DFT results

RbAsF4 [P21] was studied in r²SCAN, where its mean Bader atomic volume of rubidium equals 26.3 Å³, its mean Bader atomic volume of arsenic equals 15.5 Å³ and its mean Bader atomic volume of fluorine equals 16.3 Å³. Ga4 Ir5 Mn1 [P4/mmm, No. 123] was studied in r²SCAN, where its magnitude of ms(Mn) with SOC equals 3.91 μB. Within r²SCAN, Ba3 O7 Ru1 [P4/mbm, No. 127] is found to have a CIELAB lightness L* of 61, an a* coordinate in CIELAB color space of -1, a CIE 1976 b* coordinate of -8 and a C* (CIELAB color) of 8. Within r2SCAN shifted to the HSE06 gap, monazite-type SrSeO4 is found to have a direct optical absorption onset E_onset at 1 μm⁻¹ of 6.68 eV, a calculated E_onset − Eg of 0.71 eV, a direct optical absorption onset E_onset at 10 μm⁻¹ of 7.01 eV, a direct absorption coefficient at 589 nm of 0.00 per μm and an ideal solar cell efficiency for a 0.5 μm thick absorber with direct absorption only of 0.0 %. K3SbS4 [Cmc21] was studied in r2SCAN+rVV10, where its me* along b equals 1.0 m₀, its conduction-band effective mass along c equals 1.0 m₀ and its a-axis electron effective mass equals 1.1 m₀. Within r²SCAN, C1 P3 Sc8 Se4 [R-3m, No. 166] is found to have a 4p-projected electron count per Se site in the occupied bands of 4.8 and a DOS-weighted average of E − EF over occupied Se 4p states of -4.45 eV. Within HSE, B2 S4 Sn1 [Cccm, No. 66] is found to have a calculated band gap of 2.4 eV. DyCr2Si2 [I4/mmm] was studied in r²SCAN, where its plasma frequency equals 3.09 eV, its root mean square (RMS) electron velocity on the Fermi surface equals 3.72 ×10⁵ m/s, its ρλ equals 21.0 ×10⁻¹⁶ Ω m², its lowest Drude plasma frequency equals 2.65 eV, its plasma frequency along the direction where it is highest equals 3.28 eV and its resistivity–mean free path product along the best axis equals 19.2 ×10⁻¹⁶ Ω m². Within r²SCAN, SrRhIrSn2 [P4/nmm] is found to have a shear modulus G of 30.7 GPa, an E of 84.3 GPa, a lateral contraction ratio ν of 0.37, a mass density of 9.25 g/cm³, an inverse volume compressibility of 109 GPa and a universal anisotropy of 0.12. Within r²SCAN, Pd9Cu2Zn [P4/mmm] is found to have an electronic density of states at the Fermi level N(EF) of 1.01 per eV per atom. Ni5Ga2Sn [I4/mmm] was studied in r²SCAN, where its imaginary dielectric function ε2 (interband only) at 0.5 eV equals 57, its imaginary dielectric function ε2 (interband only) at 0.75 eV equals 76, its imaginary dielectric function ε2 (interband only) at 1 eV equals 50, its imaginary dielectric function ε2 (interband only) at 1.25 eV equals 32, its imaginary dielectric function ε2 (interband only) at 1.5 eV equals 21 and its imaginary dielectric function ε2 (interband only) at 2 eV equals 15. Bi1 O6 Te1 Y1 [P-31c, No. 163] was studied in r²SCAN, where its mean net atomic charge of Y from Bader analysis equals 2.27 e, its mean net atomic charge of Bi from Bader analysis equals 2.08 e, its mean net atomic charge of Te from Bader analysis equals 3.41 e and its mean net atomic charge of O from Bader analysis equals -1.29 e. Within r²SCAN, B2 Ir1 La1 Ru1 [I-4m2, No. 119] is found to have a 5d-projected local density of states at the Fermi level per eV per lanthanum atom of 0.33, a 4f-projected local density of states at the Fermi level per eV per lanthanum atom of 0.046, a 4d-projected local density of states at the Fermi level per eV per ruthenium atom of 0.22, a 5d-projected local density of states at the Fermi level per eV per iridium atom of 0.14 and a 2p-projected local density of states at the Fermi level per eV per boron atom of 0.11. Within r2SCAN+rVV10, Bi2 S1 Sc2 Sr2 [I4/mmm, No. 139] is found to have a 3p-projected electron count per S site in the occupied bands of 4.8 and a DOS-weighted average of E − EF over occupied S 3p states of -5.77 eV. Within r²SCAN, Ge3 Rh4 Ti1 Y2 [P-4m2, No. 115] is found to have a 4d-projected local density of states at the Fermi level per eV per yttrium atom of 0.57, a 3d-projected local density of states at the Fermi level per eV per titanium atom of 1.12, a 4d-projected local density of states at the Fermi level per eV per rhodium atom of 0.32, a 4s-projected local density of states at the Fermi level per eV per germanium atom of 0.038 and a 4p-projected local density of states at the Fermi level per eV per germanium atom of 0.32. Within r²SCAN, Au1 Ga5 Sc1 [P4/mmm, No. 123] is found to have a 3d-projected local density of states at the Fermi level per eV per scandium atom of 0.55, a 5d-projected local density of states at the Fermi level per eV per gold atom of 0.086, a 4s-projected local density of states at the Fermi level per eV per gallium atom of 0.099 and a 4p-projected local density of states at the Fermi level per eV per gallium atom of 0.22. Within r²SCAN, Cu2 O4 Zn1 [P3m1, No. 156] is found to have a 3d-projected electron count per Cu site in the occupied bands of 8.9, a DOS-weighted average of E − EF over occupied Cu 3d states of -3.42 eV, a 3d-projected electron count per Zn site in the occupied bands of 9.9, a DOS-weighted average of E − EF over occupied Zn 3d states of -4.87 eV, a 2p-projected electron count per O site in the occupied bands of 5.1 and a DOS-weighted average of E − EF over occupied O 2p states of -3.36 eV. Ag1 Br6 Na1 Sn2 [R3, No. 146] was studied in r2SCAN+rVV10, where its density of states effective mass for electrons equals 4.0 m₀, its 300 K effective density of conduction-band states NC equals 2e+20 cm^-3, its gap to the next-higher conduction band equals 0.01 eV, its effective mass of holes equals 0.99 m₀, its mdh* equals 0.96 m₀ and its 300 K effective density of valence-band states NV equals 2.3e+19 cm^-3. Within r²SCAN, Al5 Co1 [I4/mcm, No. 140] is found to have a CIELAB lightness L* of 80, an a* coordinate in CIELAB color space of 2, a CIE 1976 b* coordinate of -4 and a C* (CIELAB color) of 4. SrCa2Ga2 [P4/mbm] was studied in r²SCAN, where its E_form equals -0.4 eV atom⁻¹. Within r²SCAN, NaSrB12 [Fm-3m] is found to have an optical absorption per unit volume of a small spherical particle in water between 400 and 700 nm of 2.4 μm²/μm³ and an optical absorption per unit volume of a small spherical particle in water between 700 and 1350 nm of 30 μm²/μm³. Dy1 Ga3 Ru1 [Pm-3m, No. 221] was studied in r²SCAN, where its 5d-projected local density of states at the Fermi level per eV per dysprosium atom equals 0.33, its 4d-projected local density of states at the Fermi level per eV per ruthenium atom equals 0.64, its 4s-projected local density of states at the Fermi level per eV per gallium atom equals 0.037 and its 4p-projected local density of states at the Fermi level per eV per gallium atom equals 0.17. Al3 Mg1 Y1 [Cmcm, No. 63] was studied in r²SCAN, where its 4d-projected local density of states at the Fermi level per eV per yttrium atom equals 0.49 and its 3p-projected local density of states at the Fermi level per eV per aluminum atom equals 0.23. Within r2SCAN+rVV10, BaIn2SnBi2 [Pmc21] is found to have a DOS-weighted average of E − EF over occupied Sn 5s states of -6.99 eV, a 5p-projected electron count per Sn site in the occupied bands of 2.6, a DOS-weighted average of E − EF over occupied Sn 5p states of -2.71 eV, a 6s-projected electron count per Bi site in the occupied bands of 1.8, a DOS-weighted average of E − EF over occupied Bi 6s states of -10.99 eV and a 6p-projected electron count per Bi site in the occupied bands of 3.5. Al1 Au6 Zr2 [C2/m, No. 12] was studied in r²SCAN, where its bare Drude plasma energy equals 3.60 eV, its minimum principal-axis bare plasma energy ħω_p,min equals 3.14 eV, its lowest bulk plasmon energy equals 12.16 eV, its opaque-surface solar absorptance α_sol equals 45 %, its daylight transmission at 10 nm thickness equals 21 % and its width of the hyperbolic region equals 0.00 eV. Fe3 Pt1 [Cmcm, No. 63] was studied in r²SCAN, where its atomic volume equals 13 A^3/atom. Experiment gives Fe3 Pt1 (Pm-3m) a volume of 12.97 Å³/atom (diffraction). Within r²SCAN, As1 Sc2 Se1 [Pmmn, No. 59] is found to have an elastic constant C44 of 45.9 GPa, an elastic constant C55 of 82.2 GPa and an elastic constant C66 of 45.9 GPa. C14H10FNOS [P-1, No. 2] was studied in r2SCAN+rVV10, where its 2p-projected electron count per C site in the occupied bands equals 2.7, its occupied C 2p band center relative to the valence band maximum equals -5.38 eV, its 1s-projected electron count per H site in the occupied bands equals 0.7, its occupied H 1s band center relative to the valence band maximum equals -6.20 eV, its 2p-projected electron count per O site in the occupied bands equals 4.1 and its occupied O 2p band center relative to the valence band maximum equals -5.00 eV. Within r²SCAN, Eu3 O6 Ti1 [Cmc2_1, No. 36] is found to have an E_form of -3.4 eV atom⁻¹. C48H26S2 [C2, No. 5] was studied in r2SCAN+rVV10, where its electron effective mass along [101] equals 2.1 m₀ and its me* along b equals 40 m₀. Cu1 Mg2 Zn1 [P4/mmm, No. 123] was studied in r²SCAN, where its imaginary dielectric function ε2 (interband only) at 0.5 eV equals 51, its imaginary dielectric function ε2 (interband only) at 0.75 eV equals 33, its imaginary dielectric function ε2 (interband only) at 1 eV equals 29, its imaginary dielectric function ε2 (interband only) at 1.25 eV equals 53, its imaginary dielectric function ε2 (interband only) at 1.5 eV equals 50 and its imaginary dielectric function ε2 (interband only) at 2 eV equals 13. Within r2SCAN+rVV10, Ce1 Cs4 S8 Th3 [R-3m, No. 166] is found to have an atomic volume of 30 A^3/atom.